Calculations on Mg2Sn2As3 (R3m) (-1% biaxial strain parallel to (10-10)) with DFT-PBE yield a lattice constant a of 4.068 Å, a lattice constant c of 35.01 Å, a density of 5.116 g/cm³, a mean distance to the nearest neighbour of 2.738 Å, a shortest distance from Mg to its first shell of neighbours of 2.641 Å and a longest distance from Mg to its first shell of neighbours of 2.943 Å.
With DFT-PBEsol, we obtain for ZnS (P63mc) a volume of 19.2 Å³/atom. As measured, ZnS (10-layer polytype, P63mc) has a volume of 19.76 Å³/atom (diffraction).